* high quartz (SiO2), +2% uniaxial deformation along [0001], cell otherwise fixed: HSE06@PBE computed direct band gap 7.586 eV; vs experiment: unstrained SiO2 (P42/mnm): optical gap 8.75 eV (single crystal, 290 K, optical absorption threshold)
* PtS2 (P-3m1): PBE+D3(BJ) cell volume per atom 17.3 Å^3/atom; vs experiment: volume 18.26 Å³/atom (diffraction)
* Pb2HfTiO6 (P4mm): DFT (PBE) (remark: doubtful) c 4.300 angstrom
* WMoS4 (P-6m2), +0.75% (0001) biaxial strain: PBE+D3(BJ) lowest zone-centre optic mode frequency (negative when imaginary) 32.10 1/cm, one-third of the trace of the high-frequency dielectric tensor 12.28
* CdCl2-type NiCl2 (R-3m): rev-vdW-DF2 shear modulus (VRH average) 16.72 GPa, isotropic Young's modulus in the Voigt–Reuss–Hill (VRH) scheme 42.70 GPa, c11 99.25 GPa, c12 29.32 GPa, c13 11.13 GPa, c33 32.96 GPa
* Li18Sn5Si3 (P3m1): DFT (PBE) cell volume per atom 17.6 Å^3/atom
* Sr2SnRuO6 (I4/m): LAK largest on-site spin moment 1.502 μB
* MgCo2O4 (Pmmn), -3.6% (100) biaxial strain: r2SCAN meta-GGA length of lattice vector a 5.660 angstrom, cell parameter along the b axis 9.572 angstrom, c 4.639 angstrom, volumetric mass density 5.449 g cm⁻³, mean nearest-neighbour (NN) spacing 1.888 angstrom, shortest Mg nearest-neighbour distance 1.983 angstrom
* La2RhZn (P4/mmm): BLYP density of electronic states g(E) within roughly 0.2 eV on either side of the Fermi level 0.909 states/eV per atom, average vF 3.668 10⁵ m/s
* Cr2PAs (Pmn2_1), ε_[010] = +1%, uniaxial: DFT (PBE) spin polarization around the Fermi energy 33.97 %, largest on-site spin moment 0.899 μB, strain energy 0.486 meV per atom, axial stress under uniaxial loading (tensile positive) 1.676 GPa
* GdFe4Al8 (I4/mmm), -1.6% (001) biaxial strain: DFT (PBEsol) density of electronic states g(E) within roughly 0.4 eV on either side of the Fermi level 0.589 states/eV per atom, spin polarization around the Fermi energy -25.48 %, largest on-site spin moment 6.902 μB, strain energy 7.390 meV per atom, direction-averaged in-plane stress σip (positive for tension) -5.240 GPa
* SnN (Fm-3m): DFT-LDA density of electronic states g(E) within roughly 0.2 eV on either side of the Fermi level 0.452 states/eV per atom, average vF 8.136 10⁵ m/s
* In2SeS (Cm), Cm order with 39% unlike pairs: PBE+D3(BJ) length of lattice vector a 16.55 angstrom, cell parameter along the b axis 3.959 angstrom, c 13.71 angstrom, volumetric mass density 5.087 g cm⁻³, mean nearest-neighbour (NN) spacing 2.582 angstrom, angle between the a and c axes of the conventional cell 97.95 deg
* InB3As4 (P-43m): DFT (PBEsol) bulk modulus 104 GPa
* CaGa2As2 (R-3m): DFT (PBE) (remark: without LO-TO splitting) top zone-centre optical mode 264 1/cm
* Ni3In2Bi2 (C2/m), +4.5% biaxial strain in the (100) plane: optB88-vdW computed VBM–CBM gap 0.00 eV
* W3MoSe8 (Pmm2), -1% (010) biaxial strain: PBE+D3(BJ) strain energy 3.133 meV per atom, direction-averaged in-plane stress σip (positive for tension) -2.401 GPa
* Pb2HfRuO6 (P4/mmm): MACE-MPA-0 (machine-learned potential) formation energy -1.89 eV/atom
* Au2ClI (Amm2): DFT-LDA (remark: without LO-TO splitting) top zone-centre optical mode 187 1/cm
* CdZn3S4 (P3m1), ε_[0001] = +2.4%, uniaxial: DFT (PBE) static εr 9.8
* BaMgSe2 (R-3m), pressure: 2 GPa: HSE06@PBE computed direct band gap 2.908 eV
* YGaO3 (R-3), 71% unlike-species pairs, R-3 ordering: r2SCAN meta-GGA cell volume per atom 11.9 Å^3/atom
* AlB4N5 (R3m), -1% (10-10) biaxial strain: GFN1-xTB (tight binding) (remark: doubtful) conduction-band effective mass 2.30 m_0
* NbMoAl4 (F222), pressure: 5 GPa: DFT (PBE) cell volume per atom 15.6 Å^3/atom
* CuSnO2 (P4mm): DFT-LDA (remark: doubtful: it relaxed to a cell whose proportions differ from the given one's by over 8%) cell volume per atom 13.7 Å^3/atom
* Pt6GeSi2 (P-6): SCAN (remark: doubtful: it includes the strain energy of another functional's geometry) formation energy -0.63 eV/atom
* YH2Cl (P6/mmm): GW (G0W0 from PBE) computed direct band gap 2.584 eV
* TiNb5C3N3 (Cm): PET-MAD-S 1.6 (machine-learned potential) cell volume per atom 10.9 Å^3/atom
* MgMn2Se4 (Fd-3m): r2SCAN+rVV10 net spin moment 1.14 μB per atom
* MnPd (C2/m): DFT (PBE) net spin moment 0.00 μB per atom
* HfZrGe2O8 (I-4), ε_[110] = -1%, uniaxial: DFT (PBE) (remark: doubtful) direction-averaged hole mass mh (harmonic mean) 1.462 m_0
* ZrNCl (R-3m), -1.5% biaxial strain in the (0001) plane: r2SCAN meta-GGA conduction-band effective mass 0.77 m_0